Calculated properties

In experiments on ScRh3 (Pm-3m), the formation enthalpy is -206.8 kJ/mol (powder, direct synthesis calorimetry). optB88-vdW gives ScRh3 (space group Pm-3m) (remark: doubtful: it includes the strain energy of another functional's geometry) a ΔH_f of -0.66 eV atom⁻¹.
When LiAlSi2O6 (C2/c) is measured, the formation enthalpy is -3053.5 kJ/mol (spodumene, 298.15 K). r2SCAN+D3(BJ) gives LiAlSi2O6 (space group C2/c) a ΔH_f of -3.07 eV atom⁻¹.
r2SCAN gives Rb3KGa4H4 (space group Pm) a ΔH_f of -0.23 eV atom⁻¹.
MS1 predicts that Hf6GaBi2 (space group P-62m) has a ΔH_f of -0.33 eV atom⁻¹.